First-principles data

Within DFT (r2SCAN), NbRu₄Ge₃ (space group I4/mmm, #139) is found to have a density of states within about 0.2 eV of the Fermi energy of 0.841 states/eV per atom. In₂AlP₃ (space group C2/m, #12) (+0.75% biaxial strain in the (001) plane) was studied in PET-OMAD-S (machine-learned potential), where its strain energy Es equals 1.036 meV/atom and its half-trace of the in-plane stress tensor (compression negative) equals 1.090 GPa. Ge4SiC (space group P3m1) (-3% biaxial strain in the (0001) plane) was studied in DFT (r2SCAN), where its lattice parameter along the a axis equals 3.611 angstrom, its lattice parameter c equals 9.366 angstrom, its crystallographic density Dx equals 5.191 g/cc, its average nearest-neighbor distance ⟨dNN⟩ equals 2.190 angstrom, its shortest center-to-vertex distance in the Ge coordination polyhedron equals 2.012 angstrom and its largest Ge–ligand distance in the first coordination shell equals 2.405 angstrom. Within MACE-MPA-0 (machine-learned potential), Co₄PtPd₂Ni₃ (space group P4mm, #99) is found to have a lowest zone-centre optic mode frequency (negative when imaginary) of 53.64 cm⁻¹. Co2Pd5Cu (space group I4/mmm) was studied in DFT (r2SCAN), where its computed VBM–CBM gap equals 0.00 eV. Within DFT (PBEsol), CrZn3 (space group I4/mmm) (no spin) is found to have a mean atomic volume of 12.9 Å^3/atom. Within SevenNet-0 (machine-learned potential), Hf₂Pd₃Ag (space group P4mm, #99) (remark: without LO-TO splitting) is found to have a top zone-centre optical mode of 177 cm⁻¹. Within r²SCAN+D3(BJ), N (space group Cmcm, #63) (at 3 GPa) is found to have a computed lowest direct bandgap of 7.031 eV. In experiments on N2 (Pa-3), the optical gap is 8.5 eV (film, 6 K, VUV absorption).